DFT results

formula; space group; case; expt.; functional; remark; result
wurtzite-kesterite Ag2S4SiZn; -; -; -; HSE06; -; electron effective mass 0.23 electron masses
monoclinic O3W; P21/c; biaxial ε∥ = +0.5%, (010) plane; unstrained O3W (P21/c): volume = 13.22 Å³/atom (diffraction); GGA-PBEsol; -; volume 13.8 Å³ per atom
CoY3; Cmcm; pressure: 6 GPa; -; r²SCAN; -; volume 23.7 Å³ per atom
Tl2BiO5; C2/c; -2.25% uniaxial strain along [100], other dimensions held; -; r²SCAN; doubtful; energy relative to the unstrained cell 4.268 meV/atom